Crystal, Space group, Case, Functional, Remark, Result
Na2GeO3, Cmc21, -, r2SCAN meta-GGA, -, formation energy -1.95 eV/atom
cesium telluride, "Pnma, no. 62", substitutional Sb impurity at the Te site (Sb(Te)), "r2SCAN+rVV10, against HSE06's band edges", -, "defect's deepest level, from the nearer band edge 1.16 eV; defect's donor level, below the conduction-band bottom 2.10 eV; dopant acceptor level above the valence-band top 1.48 eV"
Na2Ti2SbO3(PO4)3, P-1, -, r2SCAN meta-GGA, -, density 3.68 g/cm³; energy above competing phases 31 meV/atom; cohesive energy 5.44 eV/atom
YZn(PO4)(SO4), I-4m2, -, "a hybrid's calculation of manganese's light (HSE06 ΔSCF on r2SCAN+U's structure, scaled to measurement)", -, energy of Mn²⁺'s emission 2.45 eV
Be₄GeS₆(1 0 6) surface, "I-42d, no. 122", -, r2SCAN meta-GGA, may be polar, surface energy 0.77 J/m2
GaCuIr₄Ti₂, "P4/mmm, no. 123", -, r2SCAN meta-GGA, -, density 14.82 g/cm³; energy above competing phases 19 meV/atom; cohesive energy 6.31 eV/atom; states at Fermi level 0.12 per eV per atom
Fe₈Sr₁₁BaO₂₄, "Cm, no. 8", -, r2SCAN+U, -, net magnetic moment 0.00 μB/atom
Ga₅Sc₃O₁₂, "Ia-3d, no. 230", -, HSE06 hybrid DFT, -, calculated least direct gap 5.45 eV; calculated band gap with spin-orbit coupling 5.45 eV; density 5.26 g/cm³; energy above competing phases 58 meV/atom